Ta$_2$WAl$_3$ [R-3m, rhombohedral]; DFT (PBEsol); cell volume per atom: 15.8 Å³ per atom
magnesium boron nitride [P4/mmm, tetragonal], started as Pmmm; PET-OMat-S (machine-learned potential); cell volume per atom: 10.9 Å³ per atom; vs lab value: Mg3BN3 (P63/mmc): volume = 12.46 Å³/atom (diffraction)
LiCuS [P6$_3$/mmc, hexagonal]; r2SCAN meta-GGA; calculated direct band gap: 1.400 eV
Rb$_2$SnH$_6$ [P-3m1, trigonal], on the lattice of K2SnH6; HSE06 hybrid DFT; calculated direct band gap: 2.406 eV
Pb$_2$HgSnSe$_4$ [P2/m, monoclinic]; DFT (PBEsol); cell volume per atom: 26.4 Å³ per atom
ZnTlF$_3$ [Pm-3m, cubic]; r2SCAN meta-GGA; cell volume per atom: 14.0 Å³ per atom
Fr$_2$CdTe$_2$ [Ibam, orthorhombic]; DFT (PBEsol); Debye characteristic temperature from elastic data: 87.38 K
α-cadmium sulfate; DFT (PBEsol); cell volume per atom: 12.3 Å³ per atom; vs lab value: volume = 12.12 Å³/atom (diffraction)
silver antimonate [C2/m, monoclinic]; PET-OMAD-S (machine-learned potential); VRH shear modulus G: 21.58 GPa; isotropic Young's modulus in the Voigt–Reuss–Hill (VRH) scheme: 60.00 GPa; ν$_H$: 0.391; longitudinal sound speed in the polycrystalline material: 4.285 km/s; S-wave velocity of the polycrystalline material: 1.817 km/s; Debye characteristic temperature from elastic data: 253.1 K
Co$_2$PtNi [I4/mmm, tetragonal], -1% biaxial strain in the (100) plane; rMS-RPBEl; total magnetic moment per atom: 1.21 μB per atom
Au$_2$AgNiIn$_2$ [C2, monoclinic], +3% biaxial strain in the (010) plane; DFT-LDA; calculated energy gap: 0.00 eV
barium antimonate [Pbam, orthorhombic]; N12; cell volume per atom: 13.4 Å³ per atom; vs lab value: BaSb2O6 (P-31m): volume = 15.59 Å³/atom (294 K, diffraction)